* SrCuAs, (11-20)-oriented slab, about 8 Å thick (on the ordered crystal's own axes): r2SCAN theoretical band gap E_g 0.49 eV
* triclinic Fe2Sn13 (100) surface (space group P-1), 13.6 Å film: HSE06 theoretical band gap E_g 0.00 eV
* monoclinic Y3Sc7 (010) surface (space group C2/m), 7.0 Å film: PBEsol theoretical band gap E_g 0.00 eV
* orthorhombic In2NAs (110) surface (space group Pmc2_1), 13.5 Å film: HSE06 theoretical band gap E_g 0.75 eV
* YIr2P2, (100)-oriented slab, about 8 Å thick (on the ordered crystal's own axes): PBEsol theoretical band gap E_g 0.00 eV
* trigonal YF3 (0001) surface (space group P-3c1), 6.9 Å film: HSE06 theoretical band gap E_g 9.11 eV
* monoclinic BaAgVTe3 (space group P2_1/m): r2SCAN theoretical band gap E_g 0.00 eV
* tetragonal CrAl (space group P4/nmm): HSEsol theoretical band gap E_g 0.00 eV
* triclinic HfZr5S2Se10 (space group P1): B3LYP theoretical band gap E_g 1.53 eV
* tetragonal LaRh2Si2N (space group I4/mmm): r2SCAN+SOC theoretical band gap E_g 0.00 eV
* BaCrO4 (space group I41/amd), (110) surface, 5.6 Å film: r2SCAN theoretical band gap E_g 2.97 eV [lab value: bulk BaCrO4 (Pnma): band gap = 2.63 eV (powder, UV-visible diffuse reflectance)]
* MoPt3Cu2 (space group P4/mmm), (101) surface, 5.3 Å film: optB88-vdW theoretical band gap E_g 0.00 eV
* NaCl-type PuSb (001) surface, 12.3 Å film: HSE12 theoretical band gap E_g 0.00 eV
* SrMgZn2F8 (space group Cmmm), (010) surface, 10.6 Å film: WC theoretical band gap E_g 4.59 eV
* tetragonal CsFe2Sb2 (space group I4/mmm): r2SCAN theoretical band gap E_g 0.00 eV
* ilmenite NiTiO3 (11-20) surface, 10.0 Å film: HSE06 (remark: not the ground state) theoretical band gap E_g 3.56 eV